{"formula": "MnCrIr2O5F3", "sg": "Pca21", "xc": "r²SCAN+U", "remark": "the magnetic order is undecided", "largest site-resolved magnetic moment [μ_B]": 4.24, "spontaneous magnetization [T]": 0.00, "abs(P(E_F)) [%]": 0.0, "E(lowest non-FM order) − E(FM) [meV per magnetic atom]": -7}
{"formula": "FeB3O6", "sg": "P6_3/m, no. 176", "xc": "r²SCAN+U", "largest site-resolved magnetic moment [μ_B]": 4.05, "spontaneous magnetization [T]": 0.00, "E(lowest non-FM order) − E(FM) [meV per magnetic atom]": -1}
{"formula": "CaNi2O4", "sg": "Imma", "xc": "r²SCAN+U", "largest site-resolved magnetic moment [μ_B]": 1.69, "spontaneous magnetization [T]": 0.00, "E(lowest non-FM order) − E(FM) [meV per magnetic atom]": -1}
{"formula": "Co7Ni", "sg": "P-3m1, no. 164", "xc": "r2SCAN", "largest site-resolved magnetic moment [μ_B]": 1.94, "spontaneous magnetization [T]": 1.80, "abs(P(E_F)) [%]": 61, "E(lowest non-FM order) − E(FM) [meV per magnetic atom]": 77}
{"formula": "CuCr2S4", "sg": "P2_1/c, no. 14", "experimental value": "CuCr2S4 (normal spinel, Fd-3m): saturation moment per atom 0.654 μB", "xc": "PBE", "largest site-resolved magnetic moment [μ_B]": 2.68, "spontaneous magnetization [T]": 0.53, "abs(P(E_F)) [%]": 50, "E(lowest non-FM order) − E(FM) [meV per magnetic atom]": 31}
{"formula": "Cu2MnSiTe4", "sg": "I-42m, no. 121", "xc": "r2SCAN", "largest site-resolved magnetic moment [μ_B]": 4.37, "spontaneous magnetization [T]": 0.00, "E(lowest non-FM order) − E(FM) [meV per magnetic atom]": -5}
{"formula": "Fe3Se4", "sg": "C2/m, no. 12", "experimental value": "ordered moment 2.89 μB (monoclinic Cr3S4 type, powder, for Fe, 4.2 K, neutron diffraction), saturation magnetisation 0.101 T (monoclinic, NiAs type with ordered vacancies, single crystal, 90 K, torque)", "xc": "r2SCAN", "largest site-resolved magnetic moment [μ_B]": 3.27, "spontaneous magnetization [T]": 0.00, "abs(P(E_F)) [%]": 0.0, "E(lowest non-FM order) − E(FM) [meV per magnetic atom]": -162}
{"formula": "Ba4MnO5", "sg": "Pmmn, no. 59", "xc": "PBE", "largest site-resolved magnetic moment [μ_B]": 3.71, "spontaneous magnetization [T]": 0.00, "abs(P(E_F)) [%]": 0.0, "E(lowest non-FM order) − E(FM) [meV per magnetic atom]": -130}
{"formula": "Ba3Tc3As2O12", "sg": "P31m, no. 157", "xc": "r2SCAN", "largest site-resolved magnetic moment [μ_B]": 1.51, "spontaneous magnetization [T]": 0.00, "E(lowest non-FM order) − E(FM) [meV per magnetic atom]": -227}
{"formula": "Cs2CoF6", "sg": "Fm-3m, no. 225", "xc": "r²SCAN+U", "remark": "the magnetic order is undecided", "largest site-resolved magnetic moment [μ_B]": 0.91, "spontaneous magnetization [T]": 0.07, "E(lowest non-FM order) − E(FM) [meV per magnetic atom]": 0.0}
{"formula": "BiMnO3", "sg": "P4mm, no. 99", "experimental value": "BiMnO3 (monoclinic perovskite, C2): ordered moment 3.2 μB (for Mn, 20 K, neutron powder diffraction); BiMnO3 (monoclinic perovskite, C2/c): saturation moment per atom 0.72 μB", "xc": "r²SCAN+rVV10", "largest site-resolved magnetic moment [μ_B]": 3.31, "spontaneous magnetization [T]": 0.77, "abs(P(E_F)) [%]": 87, "E(lowest non-FM order) − E(FM) [meV per magnetic atom]": 94}
{"formula": "MnSb2Se4", "sg": "C2/m, no. 12", "xc": "r2SCAN", "largest site-resolved magnetic moment [μ_B]": 4.39, "spontaneous magnetization [T]": 0.00, "E(lowest non-FM order) − E(FM) [meV per magnetic atom]": -11}